Computed values

1. 2H delafossite CuInO2: SevenNet-0+D3(BJ) (machine-learned potential) volume 13.9 Å³/atom [measured: CuInO2 (R-3m): volume = 13.60 Å³/atom (diffraction)]
2. wurtzite SnC: GGA-PBEsol volume 15.9 Å³/atom
3. Sc2InN3 (P21/m, no. 11): GGA-PBEsol volume 11.6 Å³/atom
4. ordered In0.5Ga0.5Se0.5Te0.5 (R3m, no. 160): r2SCAN+D3(BJ) volume 29.9 Å³/atom
5. KCl: GGA-PBE volume 32.1 Å³/atom [measured: volume = 31.15 Å³/atom (diffraction)]
6. TaVO5 (Pmn21, no. 31): PET-OMAD-S (machine-learned potential) volume 12.9 Å³/atom [measured: TaVO5 (Pnma): volume = 16.19 Å³/atom (diffraction)]
7. K2MgNiF6 (P4/mmm): PET-OMat-S+D3(BJ) (machine-learned potential) volume 13.1 Å³/atom
8. Pt3Hg (Pm-3m, no. 221): r²SCAN volume 16.5 Å³/atom
9. Ge2SSe (Pmc21): DFT-LDA volume 20.1 Å³/atom
10. ordered Sn0.5Ge0.5O2 (F222, no. 22): revPBE+D3(BJ) volume 12.5 Å³/atom
11. IrPt2Pd2Ni3Si4 (Pm): SevenNet-0 (machine-learned potential) volume 13.4 Å³/atom
12. CoCu (Pmmn, no. 59): GGA-PBEsol volume 10.8 Å³/atom
13. cubic Rb3Bi: r²SCAN volume 45.6 Å³/atom
14. BaPbSn2O6 (P4/mmm, no. 123): GGA-PBE volume 14.2 Å³/atom
15. PbSb2O6-type SrSb2O6 (P-31m, no. 162): GGA-PBEsol volume 14.6 Å³/atom [measured: volume = 14.35 Å³/atom (294 K, diffraction)]
16. GaB2As3 (Cmc21, no. 36): MACE-MPA-0 (machine-learned potential) volume 16.6 Å³/atom
17. MgCoO2 (Pmn21, no. 31): GGA-PBE (remark: not the ground state) volume 12.1 Å³/atom
18. PbCd5S5Te (Cm, no. 8): GGA-PBE volume 29.1 Å³/atom
19. In6Ga2BAl3Sb12 (P1, no. 1): MACE-MPA-0 (machine-learned potential) volume 31.9 Å³/atom
20. zinc blende Si0.5Ge0.5 (F-43m, no. 216): GGA-PBE volume 22.1 Å³/atom
21. ordered Hf0.5Zr0.5Cl4 (P-1, no. 2): SevenNet-0+D3(BJ) (machine-learned potential) volume 26.7 Å³/atom
22. TiVCo2Si2 (P21/m): DFT-LDA volume 11.8 Å³/atom
23. ordered SrZr0.5Ti0.5O3 (Amm2, no. 38): MACE-MPA-0 (machine-learned potential) volume 13.8 Å³/atom
24. InAlO3 (R3c, no. 161): SevenNet-l3i5+D3(BJ) (machine-learned potential) volume 10.3 Å³/atom